| Formula | Symmetry | Case | Method | Remark | Result | expt. |
|---|---|---|---|---|---|---|
| rhombohedral KSbF₆ | No. 148 | - | DFT-PBEsol | doubtful | reciprocal of the direction-averaged inverse hole effective mass 7.606 m0 | - |
| HgZnCdSe3 | Cc | - | DFT-HSE06 | - | mean separation ⟨d⟩ between zinc and its 4 closest neighbors 2.481 Å; mean separation ⟨d⟩ between cadmium and its 4 closest neighbors 2.654 Å | - |
| Ta2Au | I4/mcm | on the lattice of Zr2Au | mTASK | - | theoretical band-gap energy 0.00 eV | - |
| RhAsSe | Pca21 | - | DFT-PBEsol | - | bulk elastic modulus 151 GPa | - |
| EuGe2-type BaSi₂ | - | - | DFT-r2SCAN | - | 300 K lattice-scattering resistivity in the basal plane 27.86 uOhm cm; 300 K lattice-scattering resistivity along c 48.41 uOhm cm; electron-phonon coupling strength λ 0.343; electron MFP at 300 K 9.233 nm | - |
| MnIrCo4 | F-43m | - | r2SCAN+rVV10 | doubtful: it includes the strain energy of another functional's geometry | E_form -0.08 eV atom⁻¹ | - |
| monoclinic Ag₂HgGeS₃Te | No. 8 | (001) in-plane biaxial strain of +1.5% | r2SCAN0 | doubtful | theoretical smallest direct gap 1.766 eV | - |
| tetragonal CuGaI₄ | No. 82 | P = 2 GPa | r2SCAN+SOC | - | atomic volume 33.2 Å^3/atom | CuGaI4 (I-4) at ambient pressure: volume = 35.91 Å³/atom (diffraction) |